zincblende MgS, at the r2SCAN geometry | evGW0 | calculated energy band gap 5.77 eV
CoP3 skutterudite | r²SCAN-L | unit-cell edge length a 7.729 Å; vs lab value: a = 7.707 Å
chalcopyrite AgAlS2 [I-42d], on the r2SCAN structure | DD-r²SCANH with spin-orbit coupling | calculated smallest valence-to-conduction band separation at the same k-point 3.78 eV; vs lab value: band gap = 3.13 eV (single crystal, room-temperature gap)
AlAs | r²SCAN+D4 | K0 78 GPa; vs lab value: bulk modulus = 77 GPa (zincblende)
α-Ta2C | HSEsol | heat of formation -0.79 eV per atom; vs lab value: formation enthalpy = -203 kJ/mol (298 K)
half-Heusler MnNiSb [F-43m, #216] | revPBE+D3 (remark: D3 may have made this false) | P-wave velocity 5.00 km s⁻¹ | transverse sound velocity 2.65 km s⁻¹ | TD 346 K; vs lab value: Debye temperature = 312 K (bulk value, inelastic neutron scattering)
C15 CaAl2 [Fd-3m] | HSE06+D3 | K0 65 GPa; vs lab value: bulk modulus = 47 GPa
orthorhombic CaGeO3 perovskite | PBE0 | calculated smallest valence-to-conduction band separation at the same k-point 4.71 eV
rock-salt TmTe, 4f electrons not frozen in the core | HSE06 (remark: in its own antiferromagnetic order) | net magnetization 0.00 μ_B/atom
monoclinic Cu6Sn5 [C2/c, #15] | vdW-DF-cx | atomic volume 17.6 Å3/atom; vs lab value: volume = 17.78 Å³/atom (diffraction)
akimotoite (MgSiO3) | vdW-DF-cx | polycrystalline shear modulus G 124 GPa | E (polycrystalline average) 308 GPa | isotropic Poisson ratio ν 0.239 | second-order elastic constant C11 431 GPa | second-order elastic constant C12 143 GPa | second-order elastic constant C13 75.8 GPa; vs lab value: shear modulus = 132 GPa (single crystal, Brillouin spectroscopy at room conditions), Poisson's ratio = 0.24 (akimotoite), C11 = 472 GPa (ilmenite structure, 298 K), C12 = 153 GPa (single crystal, Brillouin spectroscopy at room conditions), C13 = 70 GPa (ilmenite, single crystal); MgSiO3 (phase not stated): Young's modulus = 90 GPa (ceramic)
Ag6Mo10O33 [P-1] | r2SCAN | calculated smallest valence-to-conduction band separation at the same k-point 2.06 eV
1T-TiSe2 | revTPSS | K0 27 GPa
orthorhombic Cs4Ge(P2Se6)2 [Pca21, #29] | HSE06+D3 | calculated smallest valence-to-conduction band separation at the same k-point 2.17 eV
hexagonal LuMnO3 [P63cm, #185] | PBE | heat of formation -2.63 eV per atom
InSb | optB88-vdW (remark: without LO-TO splitting) | highest phonon wavenumber at q = 0 (without LO–TO splitting) 166 cm^-1; vs lab value: highest zone-centre phonon = 179.5 cm⁻¹ (300 K, THz-TDS and far-FTIR reflectivity)
cubic ZnSc2S4 [Fd-3m, #227] | vdW-DF2 | unit-cell edge length a 10.740 Å; vs lab value: a = 10.483 Å (spinel)
aragonite (CaCO3) | LDA | unit-cell edge length a 5.520 Å | lattice parameter b 4.876 Å | c lattice constant 7.820 Å; vs lab value: a = 5.742, b = 4.963, c = 7.968 Å (diffraction, on the paper's own axes)
scheelite-type ZrGeO4 | r²SCAN+D3 | polycrystalline shear modulus G 99.6 GPa | E (polycrystalline average) 261 GPa | isotropic Poisson ratio ν 0.313 | second-order elastic constant C11 427 GPa | second-order elastic constant C12 182 GPa | second-order elastic constant C13 142 GPa
NaLiHSiB3O8 [P21/c] | rev-vdW-DF2 | polycrystalline shear modulus G 36.4 GPa | E (polycrystalline average) 90.3 GPa | isotropic Poisson ratio ν 0.240 | second-order elastic constant C11 122 GPa | second-order elastic constant C12 29.8 GPa | second-order elastic constant C13 14.1 GPa
GdFeO3 perovskite | BLYP | unit-cell edge length a 5.742 Å | lattice parameter b 7.782 Å | c lattice constant 5.413 Å; vs lab value: a = 5.598, b = 7.671, c = 5.352 Å (295 K, powder XRD, on the paper's own axes)
PbCl2-type ThS2 [Pnma, #62] | B3LYP | atomic volume 23.6 Å3/atom; vs lab value: volume = 22.25 Å³/atom (diffraction)
CsCl-type YAu | BEEF-vdW | unit-cell edge length a 3.627 Å; vs lab value: a = 3.559 Å (CsCl type, 298 K)
tetragonal Ag3CuS2 [I41/amd, #141], at the r2SCAN geometry | B3LYP | calculated smallest valence-to-conduction band separation at the same k-point 1.28 eV; vs lab value: band gap = 1.05 eV (jalpaite, 298 K, direct)